{"formula": "1T-hafnium disulphide", "sg": "P-3m1", "case": "+3% biaxial strain in the (0001) plane", "xc": "r2SCAN meta-GGA", "calculated minimum direct band gap [eV]": 1.964}
{"formula": "CoTaW2", "sg": "F-43m", "case": "+2% biaxial strain in the (001) plane", "xc": "DFT (PBEsol)", "remark": "not the ground state", "calculated energy gap [eV]": 0.0}
{"formula": "MoReSe4", "sg": "P-6m2", "xc": "vdW-DF-cx", "cell volume per atom [Å³ per atom]": 20}
{"formula": "antifluorite dirhodium phosphide", "xc": "DFT (PBE)", "remark": "without LO-TO splitting", "highest-frequency Γ mode without LO–TO splitting [cm^-1]": 315}
{"formula": "MgZn3O4", "sg": "P3m1", "case": "+1.6% biaxial strain in the (0001) plane", "xc": "r2SCAN meta-GGA", "a-axis lattice constant [angstrom]": 3.303, "unit-cell edge length c [angstrom]": 10.17, "crystal density [g cm⁻³]": 4.912, "average nearest-neighbour interatomic distance [angstrom]": 1.984, "smallest first-neighbour distance of zinc [angstrom]": 1.986, "longest Zn–neighbour distance in the first coordination sphere [angstrom]": 2.002}
{"formula": "Be5Sc", "sg": "P6/mmm", "case": "-1.5% biaxial strain in the (0001) plane", "xc": "TPSS", "calculated energy gap [eV]": 0.0}
{"formula": "Co6Ga2Mn3Si", "sg": "I4/mmm", "case": "+1% biaxial strain in the (001) plane", "xc": "DFT (PBEsol)", "strain component in the direction normal to (001) [%]": -1.239}
{"formula": "Cd2S3Se2Zn3", "sg": "R3m", "xc": "DFT (PBE)", "cell volume per atom [Å³ per atom]": 24}
{"formula": "AgCuNiSn", "sg": "R3m", "case": "at 10 GPa", "xc": "MACE-MPA-0 (machine-learned potential)", "cell volume per atom [Å³ per atom]": 14}
{"formula": "CdHgS4Zn2", "sg": "P3m1", "case": "-1% biaxial strain in the (0001) plane", "xc": "HSE06 hybrid DFT", "calculated minimum direct band gap [eV]": 1.665}
{"formula": "Fe6GaZn", "sg": "P2/m", "xc": "DFT-LDA", "net magnetization [μ_B/atom]": 1.7}
{"formula": "rock-salt rubidium bromide", "sg": "Fm-3m", "xc": "DFT (PBE)", "remark": "without LO-TO splitting", "highest-frequency Γ mode without LO–TO splitting [cm^-1]": 76, "lab value": "RbBr (Fm-3m): highest zone-centre phonon 88 cm⁻¹ (film, far-infrared transmission)"}
{"formula": "Pb2ScVO6", "sg": "P4/mmm", "xc": "PET-OMat-S (machine-learned potential)", "frequency of the lowest Γ-point optical mode (negative values denote imaginary frequencies) [cm^-1]": -411.5}
{"formula": "AsGa4P2Sb", "sg": "P-42m", "xc": "GFN1-xTB (tight binding)", "frequency of the lowest Γ-point optical mode (negative values denote imaginary frequencies) [cm^-1]": 59.05}
{"formula": "KSnAsCl2", "sg": "P-6m2", "xc": "PET-OMat-S (machine-learned potential)", "frequency of the lowest Γ-point optical mode (negative values denote imaginary frequencies) [cm^-1]": -167.4}
{"formula": "CdHgSe2", "sg": "P-4m2", "case": "+0.5% biaxial strain in the (001) plane", "xc": "SevenNet-l3i5+D3(BJ) (machine-learned potential)", "total energy per atom referenced to zero strain [meV/atom]": 0.142, "average in-plane stress (σxx + σyy)/2 (tensile > 0) [GPa]": 0.156}